First-principles data

Within LAK, Li2CdGe (space group Fm-3m) (r2SCAN structure) (remark: the lattice has imaginary phonons at 295 K in one or more functionals) is found to have a product ρλ of resistivity and mean free path (constant mean free path) of 12.7 ×10⁻¹⁶ Ω m².
B on the O site in ZrO2 (space group P42/nmc) was studied in r2SCAN with HSE06 band edges (remark: an unsure finite-size correction), where its zero phonon line (hole capture at charge +4) equals 4.88 eV, its relaxation energy (hole capture at charge +4) equals 1.21 eV, its mean phonon energy (hole capture at charge +4) equals 51 meV, its lower bound on the Huang Rhys factor (hole capture at charge +4) equals 23.5, its classical barrier to nonradiative capture (hole capture at charge +4) equals 2.79 eV and its emission width at 300 K (hole capture at charge +4) equals 0.67 eV.
W on the Hf site in monoclinic HfO2 (charge -1, spin 3/2, about C1 symmetry, nucleus: Hf with 7 O at 2.02 to 2.26 Å, 3.35 Å from the atom with the most spin) was studied in HSE (remark: hardly checked against measurements for such a metal; the isotropic part lacks core polarization), where its isotropic ¹⁷⁷Hf hyperfine coupling a equals 5.44 MHz and its axial ¹⁷⁷Hf hyperfine coupling b (A∥ = a + 2b) equals -0.22 MHz.
Within r²SCAN, an interstitial Ni atom in anatase (TiO2) (remark: this charge state isn't settled) is found to have a Bader charge of the Ni atom (defect charge +2) of 1.06 e.
AlB2-type LuB2 was studied in RPBE, where its lattice constant a equals 3.257 Å and its lattice constant c equals 3.727 Å. As measured, it has a = 3.239, c = 3.694 Å (hexagonal AlB2 type, powder XRD).
Within r²SCAN, GaN (wurtzite), Sc content 58.3% of cation sites (fully relaxed, one Sc28Ga20N48 SQS, lowest unconstrained polarization switching pathway found for 48 f.u.) (remark: not checked against measurements) is found to have a switching barrier of 29.0 meV per formula unit.
the gas-phase dissociation Al(MeCp)Me2 → AlMe2 + MeCp was studied in r2SCAN-D4//ωB97X-D3(BJ) (remark: not checked against measurements), where its bond dissociation energy at 0 K equals 3.16 eV.
An O atom (bonded to 1 In and 3 Zn; 3.47 Å from the defect) at interstitial H (charge -1; as a hydroxyl; nearest metals Zn at 2.2 Å, In at 2.6 Å, Zn at 2.9 Å, In at 3.1 Å and In at 3.1 Å) in amorphous oxide of In and Zn in the atomic ratio 2:1 was studied in r²SCAN (remark: such values missed their lab check; a learned potential made the glass; the structure isn't a minimum in HSE06; it may ionize in a larger cell; metals trap two of the electrons, and in HSE06 such forms are almost never as stable as charge +1; includes a lasting rearrangement of the glass), where its quadrupole coupling C_Q of ¹⁷O equals -1.12 MHz and its field-gradient asymmetry η equals 0.64.